Calculated properties

SnHgSe<sub>2</sub> in #186 by rev-vdW-DF2 => atomic volume 32.3 Å³ per atom
NaRhS<sub>2</sub> in #166 by MS2 => calculated VBM–CBM gap 1.50 eV
In4AlGaP2As4 in Cm, +0.75% biaxial strain in the (001) plane by HSE06 => calculated minimum direct band gap 0.846 eV, E(ε) − E(0) 1.290 meV/atom, ⟨σ<sub>∥</sub>⟩ (tension positive) 1.062 GPa
Ta<sub>3</sub>B<sub>2</sub>S in #194 by PBEsol => lowest zone-center optical phonon frequency (negative if imaginary) 60.58 1/cm, phonon resistivity ρ<sub>ph</sub> perpendicular to c at T = 300 K 22.21 micro-ohm cm, 300 K lattice-scattering resistivity along c 24.92 micro-ohm cm, total EPC strength λ 0.483, mean free path of electrons at 300 K 6.955 nm
In<sub>2</sub>Ge<sub>2</sub>ScGaTe<sub>6</sub> in #5 by r2SCAN => formation energy -0.41 eV atom⁻¹
Y<sub>4</sub>ZrNbZn<sub>6</sub> in #12 by SG4 => formation energy -0.20 eV atom⁻¹
Rh2AgSn in Fm-3m by PBEsol => elastic Debye temperature θ<sub>D</sub> 313.2 K
Ca<sub>2</sub>BN<sub>2</sub>I in #166 by r2SCAN (remark: without LO-TO splitting) => highest optical phonon frequency at Γ 1753 1/cm
AgTlSe in #62, -0.8% (010) biaxial strain by PBEsol (remark: without LO-TO splitting) => highest optical phonon frequency at Γ 162 1/cm
ordered Sn<sub>0.25</sub>Si<sub>0.75</sub>S<sub>2</sub> in #81 by r2SCAN => Tr(κ<sub>L</sub>)/3 at 300 K 5.523 W/m·K, κ<sub>L</sub> (⊥ c, 300 K) 5.685 W/m·K, κ<sub>L</sub> along the c axis at 300 K 5.200 W/m·K, κ<sub>l</sub>,avg (300 K, no isotope scattering) 5.611 W/m·K
TaIrSi in F-43m, -1.5% biaxial strain in the (001) plane by BLYP => E(ε) − E(0) 6.442 meV/atom, ⟨σ<sub>∥</sub>⟩ (tension positive) -3.845 GPa
Cs<sub>3</sub>F<sub>2</sub>Br in #164 by r2SCAN => formation energy -2.58 eV atom⁻¹
ErNbSi in #129 by PBEsol => density of states within about 0.2 eV of the Fermi energy 3.036 states/eV per atom, spin polarization near E<sub>F</sub> -78.21 %, max. atomic spin moment m<sub>s</sub> 2.514 μB
ordered Ba<sub>0.8</sub>Ca<sub>0.2</sub>Te in #139 by HSE06 => formation energy -1.97 eV atom⁻¹
Mg<sub>2</sub>Hg<sub>2</sub>ZnS<sub>5</sub> in #160 by r2SCAN => direction-averaged hole mass m<sub>h</sub> (harmonic mean) 0.393 m_e
AgZnGa<sub>6</sub> in #123 by WC (remark: doubtful: it includes the strain energy of another functional's geometry) => formation energy 0.04 eV atom⁻¹
TiFeNiAl in #216, +3% (001) biaxial strain by PBEsol (remark: without LO-TO splitting) => highest optical phonon frequency at Γ 367 1/cm
BaSrScSbO<sub>6</sub> in #216 by r2SCAN+D3(BJ) => static k value 26.5
Mg<sub>3</sub>Sc<sub>2</sub>Ru in #123 by PBEsol+DMFT => largest paramagnetic-state d-shell local moment at long times 0.059 μB, maximum instantaneous local moment of a d shell 1.438 μB, effective mass enhancement 1.021
Ti3Au in Cmcm by r2SCAN => formation energy -0.28 eV atom⁻¹
Y2O2Se in P-3m1, -2% uniaxial strain along [11-20] by r2SCAN => calculated VBM–CBM gap 2.45 eV
WPt<sub>5</sub> in #155 by r2SCAN => density of states within about 0.2 eV of the Fermi energy 0.830 states/eV per atom, direction-averaged Drude plasma frequency 3.427 eV, basal-plane Drude plasma energy ħω_p 3.518 eV, intraband plasma frequency ω<sub>p</sub> (E ∥ c) 3.239 eV, orientationally averaged ρλ figure of merit 13.17 10⁻¹⁶ Ω m², resistivity–mean free path product in the basal plane 12.97 10⁻¹⁶ Ω m²
CuO in F-43m, -2.4% uniaxial strain along [110] by MS-B86bl => density of states within about 0.2 eV of the Fermi energy 1.193 states/eV per atom, mean magnitude of the group velocity on the Fermi surface 2.748 10⁵ m/s, E(ε) − E(0) 0.788 meV/atom, axial stress under uniaxial loading (tensile positive) -1.315 GPa
MgCd<sub>2</sub>S<sub>3</sub> in #119, uniaxially strained by +1% along [001] by PET-OMAD-S (machine-learned potential) => atomic volume 24.0 Å³ per atom
Sb<sub>2</sub>Se<sub>2</sub>Te in #166, under 3 GPa by HSE06+D3(BJ) => calculated minimum direct band gap 0.464 eV
Au<sub>2</sub>ZnGeTe<sub>4</sub> in #82, constrained to the Ag<sub>2</sub>ZnGeTe<sub>4</sub> lattice by HSE06 (remark: doubtful: the k-points may have missed a band edge, or a crossing of bands) => calculated minimum direct band gap 0.162 eV
LiTaO3 in Pm-3m by PBEsol0 => calculated VBM–CBM gap 4.39 eV [experiment: LiTaO3 (R3c): band gap 4.64 eV (optical absorption edge)]
CsRbKSb in #216 by PBEsol (remark: without LO-TO splitting) => highest optical phonon frequency at Γ 100 1/cm
BaHgS<sub>2</sub> in #166 by PET-OMat-S (machine-learned potential) (remark: without LO-TO splitting) => highest optical phonon frequency at Γ 353 1/cm
RbKPtC<sub>2</sub> in #156 by PBEsol (remark: doubtful) => one-third of the trace of the high-frequency dielectric tensor 8.995, direction-averaged n(0) 2.999
Pb<sub>3</sub>MgS<sub>4</sub> in #38 by GW (G0W0 from PBE) => calculated VBM–CBM gap 1.21 eV
PbSe<sub>2</sub> in #205, +1.2% (111) biaxial strain by SevenNet-0 (machine-learned potential) => E(ε) − E(0) 0.539 meV/atom, ⟨σ<sub>∥</sub>⟩ (tension positive) 0.219 GPa